Simulation summary

Q: What does r²SCANh give for 9R-RuBaO3?
A: The m_spin(Ru) is 1.18 μB.

Q: What does rev-vdW-DF2 give for pyrite-type RuO2?
A: The m_spin(Ru) is 0.00 μB.

Q: What does r²SCANh give for Ru3Ba4O10 (Cmce, #64)?
A: The m_spin(Ru) is 1.22 μB.
Experiment gives it an ordered moment of 1 μB (for Ru, roughly, the largest, on the Ru at the trimers' ends).